Calculated properties

When SiC (cubic, F-43m) is measured, the smallest direct gap is 6.0 eV (300 K). Calculations on 2H-SiC with HSE06+D3(BJ) yield a computed Eg (direct) of 5.083 eV. Experiment gives ScAg (Pm-3m) at ambient pressure a volume of 19.86 Å³/atom (diffraction). With DFT-r2SCAN, we obtain for B2 ScAg (at 7.5 GPa) a volume of 18.5 A^3/atom.